Simulation summary

r2SCAN run on NaW2O6 (Fm-3m) finished: formation energy = -2.33 eV/atom
PBE run on orthorhombic Sc2H (Pmc2_1, no. 26) finished: formation energy = -0.33 eV/atom
r2SCAN+D3 run on trigonal CuNCl (P3m1, no. 156) finished: formation energy = -0.36 eV/atom
r2SCAN run on hexagonal Li4YCl5 (P6_3/mmc, no. 194) finished: formation energy = -1.95 eV/atom
r2SCAN+rVV10 run on Tl2Hg3Se3S (C2) finished: formation energy = -0.33 eV/atom
r2SCAN+U+rVV10 run on monoclinic BeCrF4 (C2/c, no. 15) finished: formation energy = -3.05 eV/atom
r2SCAN run on α-Li3BN2 finished: formation energy = -0.96 eV/atom; vs lab value: formation enthalpy = -534.5 kJ/mol (high-temperature oxide melt drop solution calorimetry)
r2SCAN run on trigonal NaTi2Se2S (P-3m1, no. 164) finished: formation energy = -1.43 eV/atom